DFT results

Calculations on HfN3NbW (Imm2) with SCAN yield a density of states within about 0.2 eV of the Fermi level of 0.341 states/eV per atom.
With LAK, we obtain for magnesium aluminum oxide (R3m) (-1.5% (0001) biaxial strain) a volume of 9 Å³ per atom. Measurements on unstrained MgAl2O4 (Fd-3m) find a volume of 9.42 Å³/atom (diffraction).